Computed values

InGa2PBi2 in #119 | PET-OMat-S (machine-learned potential) | atomic volume 30.9 Å3/atom
alpha-silver aluminum oxide, +1.5% biaxial strain in the (10-10) plane | HSE | calculated E_gap 2.64 eV [measured: unstrained AgAlO2 (R-3m): optical gap = 3.6 eV (powder, diffuse reflectance)]
LuGaAl2Se6 in #160 | DFT-LDA | calculated E_gap 0.56 eV
Ruddlesden-Popper rubidium tetrachlorocadmate | GGA-PBEsol | E_form -1.66 eV atom⁻¹
Mg2Cd5S7 in #160 | HSE | E_form -1.01 eV atom⁻¹
PbBi2ZrO6 in #146 | HLE17 | calculated direct band gap 3.523 eV
Ca3GaN in Pm-3m | DFT-LDA | bulk modulus K 56 GPa
GaAlO2 in #166 | GGA-PBEsol (remark: without LO-TO splitting) | top zone-centre optical mode 698 cm^-1
WNiCuAl in #216 | MN12-SX | calculated E_gap 0.00 eV
ZrSc7Bi4 in #121 | GGA-PBEsol | atomic volume 23.7 Å3/atom
Cd4SSe3 in #160, +1% biaxial strain in the (0001) plane | PET-OMat-S (machine-learned potential) | wavenumber of the lowest-lying optical phonon at the Brillouin zone centre (negative if imaginary) 28.73 cm^-1
SrMoF6 in #149 | BEEF-vdW | atomic volume 17.7 Å3/atom
Ag2ZnSiS4 in #7, -3% uniaxial strain along [001] | r²SCAN | calculated direct band gap 2.387 eV [measured: unstrained Ag2ZnSiS4 (monoclinic, Pc): band gap = 3.28 eV (direct)]
Ga2NP in #156, +1.2% biaxial strain in the (10-10) plane | PET-OMat-S (machine-learned potential) | atomic volume 16.4 Å3/atom
body-centered cubic molybdenum, +3% uniaxial strain along [001], other dimensions held | DFT-LDA | (ρλ)_ab 6.215 10⁻¹⁶ Ω m² | bulk resistivity × MFP, c direction 6.301 10⁻¹⁶ Ω m²
ZrNi2In in #225, on the lattice of TiNi2In | r²SCAN | wavenumber of the lowest-lying optical phonon at the Brillouin zone centre (negative if imaginary) 131.1 cm^-1
Zn3CoN in P4/mmm, -1% uniaxial strain along [001] | r²SCAN | calculated E_gap 0.00 eV
CsLi2P in R-3m | GW (G₀W₀@HSE06) | calculated E_gap 1.92 eV
Ti4PtAg in P4/mmm | GGA-PBEsol | near-Fermi-level density of states (DOS, window half-width ≈ 0.2 eV) 0.583 states/eV per atom | G_Hill 56.11 GPa | Hill-averaged Young's modulus 149.1 GPa | elastic stiffness c11 213.1 GPa | elastic stiffness c12 105.2 GPa | elastic stiffness c13 129.4 GPa
YLu2TaO7 in #63 | r2SCAN+D3(BJ) (remark: doubtful) | CBM effective mass 1.19 m0
K2GaF5 in P4/mmm | r²SCAN | atomic volume 16.8 Å3/atom
rhombohedral tungsten disulphide | optB86b-vdW | wavenumber of the lowest-lying optical phonon at the Brillouin zone centre (negative if imaginary) 292.9 cm^-1
Ta3Pb in #63 | HSE | near-Fermi-level density of states (DOS, window half-width ≈ 0.2 eV) 0.451 states/eV per atom
Ca4Cd2SbAsBi2 in Cm | PET-MAD-S 1.6 (machine-learned potential) | bulk modulus K 38 GPa
Rb2CdGeS4 in #82 | GGA-PBEsol (remark: without LO-TO splitting) | top zone-centre optical mode 375 cm^-1
Hf2LiGa in #225 | r2SCAN+SOC (remark: doubtful: it includes the strain energy of another functional's geometry) | E_form -0.15 eV atom⁻¹
Zr4Mo in #87 | GGA-PBEsol | bulk modulus K 105 GPa
Mg4HgS2Se3 in #160, +2.4% shear strain between [11-20] and [0001] | M06-SX | calculated direct band gap 1.896 eV
Sr2Ca2Bi2S in #139 | PET-MAD-S 1.6 (machine-learned potential) | bulk modulus K 35 GPa
Hg3Zn2Se2Te3 in #160 | PBE0 | calculated direct band gap 0.592 eV
La6Ge2Se3S in #5 | r²SCAN | mean nearest-neighbour (NN) distance of selenium for a coordination number of 6 3.099 Å | mean nearest-neighbour (NN) distance of sulfur for a coordination number of 6 3.046 Å
CsRb5C2O6F2 in #6 | HISS+SOC | calculated direct band gap 5.924 eV